Calculated properties

compound; symmetry; functional; remark; V/N [Å3/atom]; observed
orthorhombic Ti3Ta; Imm2, #44; DFT (r2SCAN); -; 17.5; -
InBiTe2; R-3m; DFT-PBEsol; -; 31.9; -
orthorhombic Sr3AsSb; Pmmn, #59; PBEsol+D3; -; 33.7; -
tetragonal Pt2NiCuAl4; P4mm, #99; DFT (r2SCAN); -; 13.4; -
rhombohedral ordered K2.5Li0.5Sb; R-3m, #166; DFT (r2SCAN); -; 37.9; -
Ni8Cu; I4/mmm; EAM (force field); -; 11.0; -
trigonal Fr4K2I3Cl3; P-3m1, #164; hybrid DFT (HSE06); -; 48.4; -
orthorhombic Mg2La3Au3Sn; Amm2, #38; DFT (r2SCAN); -; 25.3; -
MgAl2O4 spinel; Fd-3m, #227; hybrid DFT (HSE06); -; 9.4; volume = 9.42 Å³/atom (diffraction)
monoclinic V4Co5RhPt2; Cm, #8; optPBE-vdW; -; 12.5; -
hexagonal RhIn2; P-62m, #189; DFT (r2SCAN); -; 19.1; -
rhombohedral Sc4CuAg3O8; R-3m, #166; MACE-MPA-0 (machine-learned potential); -; 14.0; -
NbMo3Al4; I4mm; SevenNet-l3i5 (machine-learned potential); -; 15.7; -
monoclinic FePtNi; C2, #5; DFT-PBEsol; -; 12.4; -
Ba2Rh; P42/mnm; r2SCAN+SOC; -; 40.9; -
MgAl2S4; I-42m; AM05; -; 22.0; MgAl2S4 (Pnma): volume = 19.10 Å³/atom (diffraction)
tetragonal CoAgAl2; I-4m2, #119; DFT-PBEsol; -; 13.6; -
NbOBr2; P-1; MACE-MPA-0+D3(BJ) (machine-learned potential); doubtful; 22.7; -
monoclinic Li2HgHF6; C2/m, #12; PET-MAD-S 1.6 (machine-learned potential); -; 10.7; -
BaSr2Lu2O5Te; I4mm; BEEF-vdW; -; 20.1; -
tetragonal BaMgBi2; P4/nmm, #129; MACE-MPA-0 (machine-learned potential); -; 35.4; -
monoclinic Ru2Cu3Al5; C2/m, #12; HSE03; -; 14.1; -
Ag2SiS3; Cmc21; hybrid DFT (HSE06); -; 21.6; -
orthorhombic MoWGe2Si2; Amm2, #38; DFT (r2SCAN); -; 14.2; -